DFT results

r2SCAN+D3(BJ) predicts that Y<sub>2</sub>Se<sub>3</sub> in R-3m, No. 166 has an energy of formation of -2.14 eV per atom.
r²SCAN predicts that Al<sub>3</sub>Cu<sub>2</sub>CoCa<sub>3</sub>Sr<sub>3</sub> in Cm, No. 8 (at 1 gigapascals) has a calculated band gap of 0.00 eV.
PBEsol+SOC gives SrAsH in P2<sub>1</sub>/m, No. 11 a shear modulus (Hill average) of 22.29 GPa, a Young's modulus (Hill average) of 55.68 GPa, a Poisson's ratio (Hill average) of 0.249, a longitudinal speed of sound in a polycrystal of 3.967 km/s and a transverse speed of sound in a polycrystal of 2.293 km/s.
PET-MAD-S 1.6 (machine-learned potential) predicts that ZrTl<sub>2</sub>Br<sub>5</sub>I in I4mm, No. 107 has a volume of 35.6 Å³ per atom.
r2SCAN+D3(BJ) gives LaCl<sub>2</sub>I in R-3m, No. 166 a volume of 30.9 Å³ per atom.
TASK predicts that Au<sub>6</sub>TeSe<sub>6</sub> in R-3m, No. 166 has a density of states within about 0.4 eV of the Fermi level of 0.386 states/eV per atom.
SevenNet-l3i5+D3(BJ) (machine-learned potential) predicts that GeGaSbSe in P3m1, No. 156 has a lowest optical phonon at the zone centre (negative if imaginary) of 41.01 cm⁻¹.
HSE gives Ga2CS in I-42d (on the lattice of Al2CS) a calculated smallest direct gap of 2.482 eV.
HSE gives GaInHf<sub>2</sub> in Amm2, No. 38 a calculated band gap of 0.00 eV.
HSE gives In<sub>2</sub>Nb<sub>5</sub>Ta in I4/mmm, No. 139 a volume of 18.7 Å³ per atom.
GGA-PBEsol gives Sn<sub>2</sub>Au<sub>4</sub>Sr<sub>3</sub>Ba in C2, No. 5 an energy of formation of -0.74 eV per atom.
HSE gives RuNi in P3m1 (remark: doubtful: it includes the strain energy of another functional's geometry) an energy of formation of 0.29 eV per atom.
HSE gives Zn<sub>2</sub>CdBeTe<sub>4</sub> in Cm, No. 8 a volume of 28.7 Å³ per atom.
MS1 gives NiSe<sub>6</sub>Br<sub>2</sub> in P-1, No. 2 (remark: doubtful: it includes the strain energy of another functional's geometry) an energy of formation of -0.13 eV per atom.
r²SCAN predicts that fluorite CaF<sub>2</sub> (under biaxial strain of +2% in the (110) plane) has an energy relative to the unstrained cell of 4.930 meV/atom and a mean in-plane stress, positive in tension of 2.866 GPa.
HISS+SOC gives AlInP<sub>2</sub> in I-42d, No. 122 (under biaxial strain of +3% in the (001) plane) (remark: without LO-TO splitting) a top optical phonon of 432 cm⁻¹.
GGA-PBEsol gives InZnZr<sub>4</sub>N<sub>2</sub> in P-6m2, No. 187 an elastic constant C33 of 223.7 GPa, an elastic constant C44 of 91.86 GPa, a Poisson's ratio (Hill average) of 0.250, a longitudinal speed of sound in a polycrystal of 5.923 km/s, a transverse speed of sound in a polycrystal of 3.420 km/s and an elastic Debye temperature of 444.3 K.
GGA-PBEsol predicts that IrAlF<sub>6</sub> in R-3, No. 148 (remark: doubtful) has a hole mass (harmonic mean over directions) of 8.836 m_e.
DFT-LDA gives ZnAl in I4<sub>1</sub>/amd, No. 141 a density of states within about 0.2 eV of the Fermi level of 0.300 states/eV per atom and a mean Fermi velocity of 15.28 10⁵ m/s.
r²SCAN gives Sc<sub>2</sub>PSe in C2/m, No. 12 a volume of 19.5 Å³ per atom.
HSE06+BSE predicts that Tl<sub>2</sub>NaKI<sub>4</sub> in P2/m, No. 10 has a refractive index at 589 nm with excitons of 2.427.
vdW-DF-cx predicts that anatase (TiO<sub>2</sub>) has a volume of 11.4 Å³ per atom. When it is measured, the volume is 11.36 Å³/atom (diffraction).
optB88-vdW predicts that V<sub>5</sub>ZrO<sub>3</sub> in P31m, No. 157 (remark: doubtful: it includes the strain energy of another functional's geometry) has an energy of formation of -1.39 eV per atom.
GGA-PBEsol predicts that Pb2CdS2Se in Cm (+3% biaxial strain in the (001) plane, other dimensions held) (remark: doubtful) has a static permittivity of 48.6.